Simulation summary

zincblende CuI by revTPSS => volume 27.1 Å³/atom; vs expt.: volume = 29.08 Å³/atom (diffraction)
orthorhombic TaZrSiGe (Pmm2, orthorhombic) by DFT (PBE) => lattice constant a 3.752 Å, lattice constant b 7.707 Å, lattice constant c 4.856 Å, density 8.819 g/cm³, mean distance to the nearest neighbour 2.677 Å, shortest distance from Si to its first shell of neighbours 2.650 Å